{"formula": "Br₃H₂K₃", "sg": "C2/m, no. 12", "xc": "hybrid DFT (HSE06)", "theoretical smallest valence-to-conduction band separation at the same k-point [eV]": 6.00, "theoretical SOC-corrected band gap [eV]": 5.82, "theoretical minimum direct band gap with spin-orbit coupling [eV]": 5.84}
{"formula": "FeSb₂Se₄", "sg": "C2/m, no. 12", "xc": "hybrid DFT (HSE06)", "theoretical smallest valence-to-conduction band separation at the same k-point [eV]": 1.59, "theoretical SOC-corrected band gap [eV]": 1.37}
{"formula": "GeI₈Na₆", "sg": "Fm-3m, no. 225", "xc": "r2SCAN+rVV10", "theoretical smallest valence-to-conduction band separation at the same k-point [eV]": 3.29, "theoretical SOC-corrected band gap [eV]": 3.02}
{"formula": "BaHgS₄Sn", "sg": "Ama2, no. 40", "xc": "hybrid DFT (HSE06)", "theoretical smallest valence-to-conduction band separation at the same k-point [eV]": 2.94, "theoretical SOC-corrected band gap [eV]": 2.91, "theoretical minimum direct band gap with spin-orbit coupling [eV]": 2.93, "experiment": "band gap 2.77 eV (powder)"}